Computed values

We ran HSEsol on tetragonal Mg<sub>3</sub>Cd<sub>8</sub>Zn<sub>4</sub>SnTe<sub>16</sub> (I-4) and found that its calculated band-gap energy is 0.80 eV. We ran r2SCAN on BiZn2VO6 (Pnma) and found that its calculated band-gap energy is 2.96 eV. When BiZn2VO6 (P-1) is measured, the band gap is 2.4 eV (powder, diffuse reflectance). When GaNbO3 (R-3) is calculated with HSE06, the calculated band-gap energy is 1.63 eV. When rhombohedral Ba<sub>3</sub>W<sub>2</sub>O<sub>9</sub> (R-3c) is calculated with HSE06, the calculated band-gap energy is 5.02 eV. We ran HSE06 on orthorhombic Th<sub>3</sub>RuTe<sub>2</sub> (Cmcm) and found that its calculated band-gap energy is 0.00 eV. When Mg2Sn2Sb3P (C2) is calculated with DD-RSH-CAM with spin-orbit coupling, the calculated band-gap energy is 1.04 eV. We ran HSE06 on tetragonal Ga<sub>4</sub>GeSb<sub>2</sub>Te (I-4) and found that its calculated band-gap energy is 0.89 eV. We ran HSE06 on trigonal Hg<sub>4</sub>SeS<sub>3</sub> (P3<sub>1</sub>21) and found that its calculated band-gap energy is 2.32 eV. When Y7ScNb8O32 (C2) is calculated with r²SCANh, the calculated band-gap energy is 4.98 eV. We ran r²SCANh on trigonal Ag<sub>8</sub>Al<sub>7</sub>RhO<sub>16</sub> (P-3m1) and found that its calculated band-gap energy is 2.23 eV. We ran HSE06 on triclinic LiC<sub>5</sub>H<sub>3</sub>O<sub>4</sub>N<sub>2</sub>·H<sub>2</sub>O (P1) and found that its calculated band-gap energy is 4.34 eV. When tetragonal Li<sub>2</sub>CaSiO<sub>4</sub> (I-42m) is calculated with HSE06, the calculated band-gap energy is 7.22 eV. We ran rev-vdW-DF2 on rhombohedral Ca<sub>2</sub>N (R-3m) and found that its calculated band-gap energy is 0.00 eV. We ran HSE06 on Rb2GeTeO6 (Imma) and found that its calculated band-gap energy is 1.71 eV. We ran HSEsol on Cu16Cd7SnSi8Se24S8 (Cm) and found that its calculated band-gap energy is 1.61 eV. When tetragonal Ba<sub>23</sub>Sr<sub>8</sub>CaO<sub>32</sub> (P4/mmm) is calculated with r²SCAN0, the calculated band-gap energy is 4.40 eV.